{"formula": "bilayer manganite Sr2LaMn2O7", "xc": "BEEF-vdW", "density of states within about 0.4 eV of the Fermi level [states/eV per atom]": 0.117, "spin polarisation near the Fermi level [%]": 53.99, "largest spin moment on one atom [μB]": 3.161, "lab value": "ordered moment 2.63 μB (bilayer Ruddlesden-Popper, tetragonal, type-A AFM, for Mn, 20 K, single crystal neutron diffraction)"}
{"formula": "Au5Ag", "sg": "P-6m2", "case": "Ga substituting for Au (site 3 of 3), 20% Ga", "xc": "PBEsol", "density of states within about 0.4 eV of the Fermi level [states/eV per atom]": 0.280}
{"formula": "Y3Rh2NiIn3", "sg": "P31m", "case": "Lu substituting for Y, 1 in 9", "xc": "r²SCAN+rVV10", "density of states within about 0.4 eV of the Fermi level [states/eV per atom]": 0.604}
{"formula": "NbV2", "sg": "Fd-3m", "xc": "HSE06", "density of states within about 0.4 eV of the Fermi level [states/eV per atom]": 1.062}
{"formula": "Sc2Ir", "sg": "Fd-3m", "xc": "optB86b-vdW", "density of states within about 0.4 eV of the Fermi level [states/eV per atom]": 0.806}
{"formula": "Y8ZnP3Te4", "sg": "R-3m", "case": "selenium substituting for phosphorus, 1 in 6", "xc": "PBEsol", "density of states within about 0.4 eV of the Fermi level [states/eV per atom]": 0.442}
{"formula": "Nb3MoS7Se", "sg": "R3m", "case": "neutral Se interstitial, 36-atom cell", "xc": "LDA", "density of states within about 0.4 eV of the Fermi level [states/eV per atom]": 0.565}
{"formula": "Cs3PtO4", "sg": "I4/mmm", "case": "selenium substituting for oxygen, 1 in 16", "xc": "rev-vdW-DF2", "density of states within about 0.4 eV of the Fermi level [states/eV per atom]": 0.974}
{"formula": "Sc2Pd2Ag", "sg": "P4/mbm", "case": "neutral boron interstitial, 30-atom cell", "xc": "optB88-vdW", "density of states within about 0.4 eV of the Fermi level [states/eV per atom]": 0.630}
{"formula": "MnGaGe", "sg": "P4/nmm", "case": "rhenium substituting for germanium, 1 in 8", "xc": "r²SCAN", "density of states within about 0.4 eV of the Fermi level [states/eV per atom]": 0.439, "spin polarisation near the Fermi level [%]": -19.47, "net spin moment of the cell [μB]": 24.81, "largest spin moment on one atom [μB]": 3.483}
{"formula": "cubic BaFeO3", "sg": "Pm-3m", "xc": "HSE06", "density of states within about 0.4 eV of the Fermi level [states/eV per atom]": 0.097, "spin polarisation near the Fermi level [%]": 93.67, "largest spin moment on one atom [μB]": 3.728}
{"formula": "HfTaFe4", "sg": "F-43m", "xc": "MS-PBEl", "density of states within about 0.4 eV of the Fermi level [states/eV per atom]": 0.752, "spin polarisation near the Fermi level [%]": -23.24, "largest spin moment on one atom [μB]": 1.981}
{"formula": "Sc2Ag3", "sg": "I4/mmm", "case": "Cu substituting for Ag (next to 9 Ag and 5 Sc), 1 in 15", "xc": "r²SCAN", "density of states within about 0.4 eV of the Fermi level [states/eV per atom]": 0.624}
{"formula": "Hf2TiNbSi8", "sg": "Pm", "case": "scandium substituting for hafnium (site 1 of 2), 1 in 4", "xc": "HSEsol", "density of states within about 0.4 eV of the Fermi level [states/eV per atom]": 0.231}
{"formula": "Nb3V3IrAu", "sg": "R3", "xc": "PBEsol", "density of states within about 0.4 eV of the Fermi level [states/eV per atom]": 1.052, "shear modulus (Hill average) [GPa]": 94.14, "Young's modulus (Hill average) [GPa]": 247.6, "highest zone-centre vibration of the computed cell [cm⁻¹]": 298.9, "energy of mixing from V6IrAu and Nb6IrAu in the Pm-3 structure [meV/atom]": 38.15, "Poisson's ratio (Hill average)": 0.315}
{"formula": "TiMo3S5Se3", "sg": "Cm", "case": "neutral S-on-Mo antisite (site 2 of 3), 24-atom cell", "xc": "OFR2", "density of states within about 0.4 eV of the Fermi level [states/eV per atom]": 0.399}
{"formula": "Ir2Al3", "sg": "P-3m1", "case": "neutral Al-on-Ir antisite, 45-atom cell", "xc": "r²SCAN", "density of states within about 0.4 eV of the Fermi level [states/eV per atom]": 0.439}
{"formula": "CaPd2P2", "sg": "P2/m", "case": "neutral calcium vacancy, 30-atom cell", "xc": "MS1", "density of states within about 0.4 eV of the Fermi level [states/eV per atom]": 0.364}
{"formula": "NiTeO2", "sg": "R-3m", "xc": "r²SCAN+rVV10", "density of states within about 0.4 eV of the Fermi level [states/eV per atom]": 0.267, "largest spin moment on one atom [μB]": 1.625}
{"formula": "LaRhGa", "sg": "P63/mmc", "xc": "AM05", "density of states within about 0.4 eV of the Fermi level [states/eV per atom]": 0.763}
{"formula": "Pt9CuSn2", "sg": "P4/mmm", "case": "neutral tin vacancy, 24-atom cell", "xc": "PBEsol", "density of states within about 0.4 eV of the Fermi level [states/eV per atom]": 0.857}
{"formula": "YAg9Bi2", "sg": "P-1", "xc": "vdW-DF2", "density of states within about 0.4 eV of the Fermi level [states/eV per atom]": 0.433}
{"formula": "Sc2IrAg", "sg": "P4/mmm", "case": "lead substituting for silver, 1 in 8", "xc": "r²SCAN", "density of states within about 0.4 eV of the Fermi level [states/eV per atom]": 0.552}
{"formula": "Fe2Al3Si", "sg": "Fd-3m", "xc": "r²SCAN+rVV10", "density of states within about 0.4 eV of the Fermi level [states/eV per atom]": 0.533}
{"formula": "Y4Ni3Ga", "sg": "Pmm2", "xc": "HSE06", "density of states within about 0.4 eV of the Fermi level [states/eV per atom]": 0.597}
{"formula": "HoCoIn5", "sg": "P4/mmm", "case": "nickel substituting for cobalt, 1 in 4", "xc": "TASK", "remark": "doubtful", "density of states within about 0.4 eV of the Fermi level [states/eV per atom]": 0.496}
{"formula": "YAg4Al8", "sg": "C2/m", "xc": "vdW-DF3-opt1", "density of states within about 0.4 eV of the Fermi level [states/eV per atom]": 0.308}
{"formula": "Ag2CuSnS4", "sg": "I-4", "case": "neutral Sn interstitial, 32-atom cell", "xc": "HSE12", "density of states within about 0.4 eV of the Fermi level [states/eV per atom]": 0.175}
{"formula": "Sr2Au3Sn4Ge", "sg": "P-4m2", "xc": "HSE06", "density of states within about 0.4 eV of the Fermi level [states/eV per atom]": 0.287}
{"formula": "LiCaSi2", "sg": "Pnma", "xc": "PBEsol", "density of states within about 0.4 eV of the Fermi level [states/eV per atom]": 0.293}
{"formula": "MnIr5", "sg": "P2/m", "xc": "PBEsol", "density of states within about 0.4 eV of the Fermi level [states/eV per atom]": 0.970, "spin polarisation near the Fermi level [%]": 11.63, "largest spin moment on one atom [μB]": 2.039}
{"formula": "Ba2Ni3PdP8", "sg": "P-4m2", "xc": "r²SCAN", "remark": "doubtful: the k-mesh, or the interpolation on it, may be too coarse", "density of states within about 0.4 eV of the Fermi level [states/eV per atom]": 0.335}